First-principles data

When LuCaPO (space group R$\bar{3}$m) is calculated with r2SCAN (remark: without LO-TO splitting), the highest zone-center phonon is 538 cm-1.
When NaSc₂BiO₆ (sodium scandium bismuth oxide) (space group R3) (at 4 GPa) is calculated with HSE06 (remark: without LO-TO splitting), the highest zone-center phonon is 685 cm-1.
When Ga$_3$AlPN$_3$ (space group Pm) is calculated with r2SCAN (remark: without LO-TO splitting), the highest zone-center phonon is 641 cm-1.
We ran PBEsol on ordered Ba$_{0.5}$Ca$_{0.5}$As (space group P$\bar{6}$m2) ([1$\bar{1}$00] axis strained uniaxially by +2%) (remark: without LO-TO splitting) and found that its highest zone-center phonon is 221 cm-1.
We ran HISS on InGaAsP (space group P-4m2) (-1.5% uniaxial strain along [001]) (remark: without LO-TO splitting) and found that its highest zone-center phonon is 366 cm-1.
When VMo$_2$TaS$_8$ (space group Pmm2) ([010], [100] shear strain component = +3%) is calculated with r2SCAN+D3(BJ) (remark: without LO-TO splitting), the highest zone-center phonon is 430 cm-1.
We ran r2SCAN on Ti$_3$WO$_8$ (space group Immm) (remark: without LO-TO splitting) and found that its highest zone-center phonon is 689 cm-1.
When CoCuAl4 (space group R-3m) is calculated with MACE-MPA-0 (machine-learned potential) (remark: without LO-TO splitting), the highest zone-center phonon is 287 cm-1.
We ran HSE06 on IrCuAl3 (space group I4mm) (remark: without LO-TO splitting) and found that its highest zone-center phonon is 376 cm-1.
We ran PET-OMAD-S (machine-learned potential) on Y$_2$AsSe (space group Pmmn) (remark: without LO-TO splitting) and found that its highest zone-center phonon is 216 cm-1.
When PdCu2Sn2 (space group P-6m2) is calculated with PBEsol (remark: without LO-TO splitting), the highest zone-center phonon is 231 cm-1.
We ran r2SCAN on Be$_2$AsN$_3$ (space group Cmc2$_1$) (remark: without LO-TO splitting) and found that its highest zone-center phonon is 848 cm-1.
We ran PBEsol on Sc$_2$HfN$_3$ (space group I4/mmm) (remark: without LO-TO splitting) and found that its highest zone-center phonon is 586 cm-1.
In experiments on unstrained CoSi (B20 cubic, P213), the highest zone-centre phonon is 423.4 cm⁻¹ (single crystal, 40 K, inelastic neutron scattering). When B2 cobalt monosilicide (uniaxial [001] strain of +1%, laterally clamped) is calculated with PET-OMat-S (machine-learned potential) (remark: without LO-TO splitting), the highest zone-center phonon is 259 cm-1.
We ran PBEsol+D3(BJ) on K2AlH5 (space group P4/mmm) (remark: without LO-TO splitting) and found that its highest zone-center phonon is 1574 cm-1.
We ran rVV10 on Ga3Al3TeSe2S3 (space group P31m) (+1% biaxial strain in the (0001) plane) (remark: without LO-TO splitting) and found that its highest zone-center phonon is 390 cm-1.
When ordered In$_{0.25}$Ga$_{0.25}$Al$_{0.5}$P (space group P$\bar{4}$2m) is calculated with GFN1-xTB (tight binding) (remark: without LO-TO splitting), the highest zone-center phonon is 370 cm-1.
When ordered MgSe$_{0.5}$Te$_{0.5}$ (space group I$\bar{4}$2d) (at p = 4.5 GPa) is calculated with PBEsol (remark: without LO-TO splitting), the highest zone-center phonon is 333 cm-1.
When RhSn$_2$ (space group Fm$\bar{3}$m) (-1% biaxial strain parallel to (001)) is calculated with r2SCAN (remark: without LO-TO splitting), the highest zone-center phonon is 165 cm-1.
When TiNbRu$_2$ (space group Fm$\bar{3}$m) is calculated with LDA (remark: without LO-TO splitting), the highest zone-center phonon is 218 cm-1.
We ran r2SCAN on AgNi$_2$VS$_4$ (space group P$\bar{4}$2m) ([110] axis strained uniaxially by +2.4%) (remark: without LO-TO splitting) and found that its highest zone-center phonon is 443 cm-1.
When PbGe (space group Cm) is calculated with PBEsol (remark: without LO-TO splitting), the highest zone-center phonon is 216 cm-1.
When BaAgPO$_4$ (space group I$\bar{4}$) is calculated with MACE-MPA-0 (machine-learned potential) (remark: without LO-TO splitting), the highest zone-center phonon is 931 cm-1.
When RbLiZnF$_6$ (space group P312) ([0001] axis strained uniaxially by -1.5%) is calculated with PBEsol (remark: without LO-TO splitting), the highest zone-center phonon is 466 cm-1.